Simulation summary

At the GFN1-xTB (tight binding) level, GeSi6C7 in R3m shows a computed smallest direct gap of 2.976 eV.
According to PBEsol, niobium monoarsenide in #109 (uniaxial strain ∥ [100]: -1.5%) has a volume per atom of 17 Å^3/atom. As measured, unstrained NbAs (I41md) has a volume of 17.39 Å³/atom (diffraction).